Simulation summary

- NiCuBe2 (space group No. 225): r2SCAN meta-GGA electrical resistivity due to phonon scattering at room temperature in the direction of highest conductivity, calculated with r²SCAN 5.33 micro-ohm cm, r2SCAN electrical resistivity anisotropy ratio (max/min) 1, phonon-limited electrical resistivity at 77 K from the Ziman formula 0.60 micro-ohm cm, temperature coefficient of the phonon-limited resistivity at room temperature in r2SCAN 0.412 % per K, r2SCAN Drude scattering time τ at room temperature 12.5 fs, r2SCAN plasma frequency 8.56 eV
- Y2ScSi2 (space group No. 127): r2SCAN meta-GGA density 4.15 g/cm3, energy relative to competing phases -3 meV/atom, cohesive energy (E_coh) 5.15 eV/atom, DOS at E_F 0.54 per eV per atom
- Na3Ag3Sb2 (space group P-3m1): DFT (PBE) mean atomic volume 31.5 Å3/atom
- Sr2GaNbO6 (space group No. 166): r2SCAN+rVV10 electron band mass 0.92 m_0
- LaBiMn2O6 (space group No. 146): r2SCAN meta-GGA mean atomic volume 12.1 Å3/atom
- NiSi2P3 (space group No. 44): a learned potential, at 300 K with vibrations, on a structure that the potential relaxed and DFT didn't volume at room temperature from a machine-learned potential including vibrational effects 17.14 Å3/atom
- RbLiSnO2 (space group No. 12): HSE06 hybrid DFT calculated min. direct gap 3.24 eV
- AgI2 (space group No. 14): r2SCAN+rVV10 density 5.36 g/cm3, cohesive energy (E_coh) 2.16 eV/atom
- BeSiAsP (space group No. 25), carriers: holes, per-atom: 0.1: r2SCAN meta-GGA r2SCAN T_c for p-type doping of 0.1 holes per atom 2.9 K, T_c (anisotropic, r2SCAN, 0.1 holes/atom) 3.1 K, EPC constant λ at a p-type doping level of 0.1 holes/atom (r2SCAN) 0.51, ω_log (r2SCAN, 0.1 holes/atom) 23.1 meV
- NbOI2 (space group No. 5): HSE06 hybrid DFT calculated min. direct gap 1.76 eV
- Cs2TeI4 (space group No. 123), start: r²SCAN: GW (G0W0@r2SCAN) calculated E_gap 2.86 eV
- perovskite-type LaRh3B: DFT (PBEsol) magnetic moment per atom 0.00 μB per atom
- 3R-GaSe: r2SCAN+D4 E_form -0.68 eV/atom; vs lab value: GaSe (phase not stated): formation enthalpy -146.4 kJ/mol (298 K)
- La2Cu2In (space group P4/mbm): r2SCAN meta-GGA magnetic moment per atom 0.00 μB per atom
- 1H-CaAlSi: r2SCAN meta-GGA density 2.36 g/cm3, energy relative to competing phases -3 meV/atom, cohesive energy (E_coh) 3.89 eV/atom, DOS at E_F 0.32 per eV per atom
- Nb3HTe2 (space group No. 44): r2SCAN+rVV10 mean atomic volume 19.4 Å3/atom
- MgAgAs (space group F-43m): r2SCAN meta-GGA E_form -0.26 eV/atom
- Hg2Nb4O5 (space group P4/mmm): r2SCAN meta-GGA calculated E_gap 0.00 eV
- IrGaGe (space group No. 216): r2SCAN meta-GGA width of the spectral range with hyperbolic behavior 0.00 eV, C*_ab 10, CIELAB lightness 74, a* (CIE 1976 L*a*b*) 7, CIE b* -7, lowest of the three principal plasma energies 7.18 eV
- Li2NiH4 (space group No. 123): r2SCAN meta-GGA E_form -0.31 eV/atom
- Ni2SbTe2 (space group No. 194): r2SCAN+rVV10, from the optical spectrum free-carrier plasma energy 3.65 eV
- Ca2Zn6Ge3 (space group No. 189): r2SCAN meta-GGA E_form -0.37 eV/atom
- PdAu2 (space group No. 71): r2SCAN meta-GGA mean atomic volume 16.6 Å3/atom
- Cs2PtSb2 (space group No. 63): r2SCAN+rVV10 mean atomic volume 38.4 Å3/atom
- KLaS2 (space group No. 194), temperature: 300: Boltzmann equation in PET-MAD, on a structure that the potential relaxed and DFT didn't directionally averaged lattice contribution to the thermal conductivity at room temperature (MLFF + BTE) 3.51 W/m·K, lattice contribution to the thermal conductivity at room temperature, maximum over all directions (Boltzmann transport, machine-learnt potential) 4.40 W/m·K, lattice thermal conductivity along the least conductive direction at room temperature (BTE, machine-learned potential) 1.71 W/m·K, κ_ph anisotropy ratio (max/min, 300 K, MLFF + BTE) 2.57, Tr(κ_L)/3 of the isotope-pure crystal at room temperature from the phonon Boltzmann equation with an ML interatomic potential 3.52 W/m·K, mean relative phonon linewidth at room temperature (BTE, machine-learning potential) 2.1 %
- zinc-blende CdTe (space group F-43m): r2SCAN meta-GGA (remark: without LO-TO splitting) highest optical phonon frequency at Γ 137 cm⁻¹; vs lab value: highest zone-centre phonon 141 cm⁻¹ (Raman scattering)
- LiHgI (space group No. 63): r2SCAN+rVV10 transparency bandwidth above the lowest plasmon energy 0.31 eV, width of the spectral range with hyperbolic behavior 0.66 eV, C*_ab 6, CIELAB lightness 70, a* (CIE 1976 L*a*b*) -6, CIE b* 3
- CsAu(IO3)4 (space group No. 5): r2SCAN meta-GGA calculated E_gap 2.42 eV; vs lab value: band gap 2.6 eV
- monoclinic Cu2GeS3: an optimally tuned hybrid with spin-orbit coupling calculated E_gap 1.39 eV; vs lab value: band gap 1.59 eV (exciton photoluminescence)
- La2Ni2I (space group P21/m): DFT (PBEsol) e-ph-limited resistivity at room temperature, minimised over current direction 91.74 micro-ohm cm, ρ_max/ρ_min over crystal directions 2.73, phonon-limited electrical resistivity at 77 K from the Ziman formula 24.70 micro-ohm cm, phonon-limited TCR at room temperature 0.346 % per K, Drude transport lifetime τ_tr at room temperature 10.1 fs, ħω_p (PBEsol) 2.02 eV
- KTaN2 (space group No. 8): r2SCAN meta-GGA mean atomic volume 13.8 Å3/atom
- ordered PdIn0.5Al0.5 (space group No. 225): r2SCAN meta-GGA mean atomic volume 15.9 Å3/atom